First-principles data

HSE06 gives trigonal BaPb2Te3 (P-3m1) (biaxial ε∥ = -0.5%, (0001) plane) a calculated energy gap of 1.8 eV.

HSE06 gives monoclinic Al4Ni7Y (Pm) a calculated energy gap of 0.0 eV.

r²SCAN predicts that tetragonal Al2CoMnPt2Ti2 (P-4m2) has a calculated energy gap of 0.0 eV.

LDA predicts that tetragonal Au4RhSc5 (P4/mmm) has a calculated energy gap of 0.0 eV.

MS1 predicts that monoclinic Nb2PtTe6 (C2/m) has a calculated energy gap of 0.0 eV.

HSE06 gives tetragonal CuFSSr (P4/nmm) a calculated energy gap of 2.8 eV. Measurements on it find a band gap of 3.1 eV.

HSE06 predicts that tetragonal AuCuPd6 (P4/mmm) (-1.2% [001] uniaxial strain) has a calculated energy gap of 0.0 eV.

HSE06 gives Cs2MoBr5I (I4mm) (-1.5% biaxial strain in the (001) plane) (remark: doubtful: the run may have ended in a false, metastable or unconverged electronic or spin state) a calculated energy gap of 0.0 eV.